{"formula": "WS2", "sg": "P63/mmc", "case": "+2.4% biaxial strain in the (0001) plane", "xc": "PBE+D3(BJ)", "harmonic average of the effective mass of holes over crystal directions [m0]": 0.564, "E_strain [meV per atom]": 17.74, "average in-plane normal stress (+ tensile, − compressive) [GPa]": 6.665, "measured": "WS2 (single layer, P63/mmc): hole mass 0.4 m_e (monolayer, film, 110 K, ARPES)"}